{"compound": "lanthanum palladium gallium antimonide (LaPd₂GaSb)", "space_group": "P4/nmm, no. 129", "system": "1 + 1 superlattice", "method": "GGA-PBE", "formation energy [eV/atom]": -0.90}
{"compound": "Ti₂AlBi intermetallic", "space_group": "Pmma, no. 51", "method": "SCAN", "remark": "doubtful: it includes the strain energy of another functional's geometry", "formation energy [eV/atom]": -0.16}
{"compound": "Mg2ZnCdTe4", "space_group": "P-4m2", "system": "2 + 2 superlattice", "method": "GGA-PBEsol", "formation energy [eV/atom]": -0.59}
{"compound": "Mo2Ni2Cu2AlIr", "space_group": "Pmmm", "system": "1 + 1 superlattice", "method": "GGA-PBE", "formation energy [eV/atom]": 0.04}
{"compound": "magnesium platinum mercury silicide (MgPtHgSi)", "space_group": "P6₃mc, no. 186", "method": "PET-OMAD-S (machine-learned potential)", "formation energy [eV/atom]": -0.43}
{"compound": "ordered Cs₀.₅K₀.₅SnI₃", "space_group": "P4/mmm, no. 123", "system": "2 + 2 superlattice", "method": "GGA-PBE", "formation energy [eV/atom]": -1.00}
{"compound": "ordered ScTa₀.₅Nb₀.₅O₄", "space_group": "Cmmm, no. 65", "system": "1 + 1 superlattice", "method": "GGA-PBE", "formation energy [eV/atom]": -3.11}
{"compound": "NiPtFe₂ intermetallic", "space_group": "P4/mmm, no. 123", "system": "2 + 2 superlattice", "method": "SevenNet-0 (machine-learned potential)", "formation energy [eV/atom]": -0.10}
{"compound": "HfZnCd intermetallic", "space_group": "Pma2, no. 28", "system": "2 + 2 superlattice", "method": "GGA-PBEsol", "formation energy [eV/atom]": -0.04}
{"compound": "MgZnPI", "space_group": "Pm, no. 6", "system": "3 + 3 superlattice", "method": "GGA-PBEsol", "formation energy [eV/atom]": -0.49}
{"compound": "BaLaAl4", "space_group": "P6/mmm", "method": "GGA-PBEsol", "formation energy [eV/atom]": -0.31}
{"compound": "CoNiTa₄ intermetallic", "space_group": "P4/nmm, no. 129", "system": "2 + 2 superlattice", "method": "SevenNet-0 (machine-learned potential)", "formation energy [eV/atom]": 0.14}
{"compound": "Ti₂W₂CN", "space_group": "Imm2, no. 44", "method": "GGA-PBE", "formation energy [eV/atom]": -0.56}
{"compound": "Pb4C2SiGe", "space_group": "Pm", "system": "2 + 2 superlattice", "method": "WC", "formation energy [eV/atom]": 1.09}
{"compound": "palladium tin lead germanide (Pd₄SnPbGe₂)", "space_group": "P2₁, no. 4", "system": "2 + 2 superlattice", "method": "PET-OMat-S (machine-learned potential)", "formation energy [eV/atom]": -0.41}
{"compound": "ordered ZnSe₀.₅Te₀.₂₅S₀.₂₅", "space_group": "Pm, no. 6", "system": "1 + 1 superlattice", "method": "SCAN", "remark": "doubtful: it includes the strain energy of another functional's geometry", "formation energy [eV/atom]": -0.71}
{"compound": "FeMnB2", "space_group": "Pmn21", "method": "TPSS", "remark": "doubtful: it includes the strain energy of another functional's geometry", "formation energy [eV/atom]": -0.48}
{"compound": "Nb₂CN", "space_group": "Pmm2, no. 25", "method": "MACE-MPA-0 (machine-learned potential)", "formation energy [eV/atom]": -0.62}
{"compound": "hafnium silicate", "space_group": "Cmmm, no. 65", "method": "GGA-PBE", "remark": "doubtful: it includes the strain energy of another functional's geometry", "formation energy [eV/atom]": -2.95, "experiment": "HfSiO4 (I41/amd): formation enthalpy -3.542 eV/atom (powder, 298 K, drop solution calorimetry)"}
{"compound": "Heusler Cu₂MnIn", "method": "PET-OMat-S (machine-learned potential)", "formation energy [eV/atom]": 0.06}
{"compound": "PdAuCu₂Sn₄ intermetallic", "space_group": "P2/m, no. 10", "system": "1 + 1 superlattice", "method": "GGA-PBE", "formation energy [eV/atom]": -0.17}
{"compound": "Mg2AuAgZn2", "space_group": "P-6m2", "method": "GGA-PBE", "formation energy [eV/atom]": -0.27}
{"compound": "ordered Cd₀.₂₅Zn₀.₇₅Se₀.₅Te₀.₅", "space_group": "P3m1, no. 156", "method": "r²SCAN", "formation energy [eV/atom]": -0.63}
{"compound": "ZnHgSTe", "space_group": "P3m1", "method": "PET-OMat-S (machine-learned potential)", "formation energy [eV/atom]": -0.34}